MgZn3S3Te (space group P3m1), +3% uniaxial strain along [11-20]; DFT (PBEsol); strain energy per atom: 4.229 meV/atom; uniaxial stress (tension positive): 2.014 GPa
ordered Sc0.8Al0.2N (space group R-3m); r2SCAN meta-GGA; calculated direct gap Eg,dir: 1.745 eV
HfTiO4 (space group P4/mmm); SevenNet-l3i5 (machine-learned potential); formation energy per atom: -3.08 eV per atom; vs lab value: HfTiO4 (orthorhombic alpha-PbO2 type, disordered, Pbcn): formation enthalpy = -2034 kJ/mol (powder, 298 K, oxide-melt solution calorimetry with tabulated oxide enthalpies)
Pr2O3 (space group P-3m1), uniaxial strain ∥ [0001]: -1%; HSE06 hybrid DFT; magnetization M: 0.80 μ_B/atom